Cd5Mg2STe6 [Cm] / r²SCAN / first-shell ⟨d⟩ at the Mg site 2.717 Å
tetragonal InAgSe<sub>2</sub>, (110) in-plane biaxial strain of +0.5% / GGA-PBEsol / E(ε) − E(0) 0.306 meV/atom / mean in-plane stress σ<sub>∥</sub> (positive = tensile) 0.376 GPa
Fe<sub>4</sub>Pd<sub>3</sub>Pt [I4/mmm], ferromagnetic configuration / r²SCAN / net spin moment 1.7 μB/atom
cubic antiperovskite SnBa<sub>3</sub>O, (001) in-plane biaxial strain of -3% / SCAN+rVV10 / computed band-gap energy 0.0 eV
HfMoWN3 [Imm2] / GGA-PBEsol / volume per atom 11 Å3/atom
C30H12O4 [P-1] / SCC-DFTB+LJ (tight binding) / computed band-gap energy 1.7 eV [expt.: C30H12O4 (P-1): optical gap = 2.2 eV (film, UV-vis absorption onset)]
Bi<sub>2</sub>Ba [Fd-3m] / MACE-MPA-0 (machine-learned potential) (remark: without LO-TO splitting) / maximum zone-center phonon frequency (no LO-TO splitting) 98 cm-1
MgCdSi2As4 [I-4] / PBE0 / computed band-gap energy 2.5 eV
CoFCl [P21/m], spins 90° spiral / HSE06 / maximum atom-resolved spin moment 2.698 μB / ΔE with respect to the parallel-spin start -2.412 meV per Co atom
FeCr<sub>3</sub> [Pm-3n] / r²SCAN (remark: doubtful) / lowest Γ-point phonon frequency excluding acoustic modes (imaginary reported as negative) 150.2 cm-1
AgKH<sub>3</sub> [I4/mmm] / SCAN (remark: doubtful: it includes the strain energy of another functional's geometry) / ΔH<sub>f</sub> -0.1 eV per atom
Ta<sub>3</sub>LiO<sub>8</sub> [P2<sub>1</sub>/c] / MACE-MPA-0 (machine-learned potential) / polycrystalline shear modulus in the Voigt-Reuss-Hill approximation 62.62 GPa / Young's modulus (Voigt–Reuss–Hill average) 154.9 GPa / isotropic Poisson ratio (VRH) 0.237 / polycrystalline P-wave velocity 4.796 km/s / transverse wave speed c<sub>T</sub> in a polycrystalline solid 2.817 km/s / elastic-constant Debye temperature T<sub>D</sub> 407.4 K
NaScAsH [P63mc] / EV93 / computed lowest direct bandgap 1.435 eV
Cd<sub>7</sub>S<sub>3</sub>Te<sub>4</sub> [R3m] / r²SCAN / hole effective mass m<sub>h</sub>* harmonically averaged over directions 0.258 m_0
Na<sub>2</sub>Se [P6<sub>3</sub>/mmc] / GGA-PBEsol / computed band-gap energy 1.1 eV
ordered Cs<sub>1.5</sub>Na<sub>1.5</sub>Sb [P3m1] / GGA-PBEsol / ΔH<sub>f</sub> -0.4 eV per atom